- GeBiSb3Te7 [P3m1, trigonal], -2.4% axial strain in the [1-100] direction: GLLB-SC theoretical Eg (direct) 0.337 eV
- wurtzite GaP [P6_3mc, hexagonal], +1.6% axial strain in the [11-20] direction: PBEsol mean atomic volume 20.2 Å3/atom [experimental value: unstrained GaP (F-43m): volume = 20.24 Å³/atom (diffraction)]
- MnNBr [P-6m2, hexagonal]: rVV10 (remark: not the ground state) lattice parameter a 3.541 Å, cell length c 10.44 Å, density 4.360 g/cm³, average distance from each atom to its closest neighbor 2.131 Å, minimum first-shell distance around Mn 2.145 Å, d_max from Mn to its first coordination shell 2.681 Å
- In2AsSb [P-4m2]: PET-OMAD-S+D3(BJ) (machine-learned potential) mean atomic volume 30.3 Å3/atom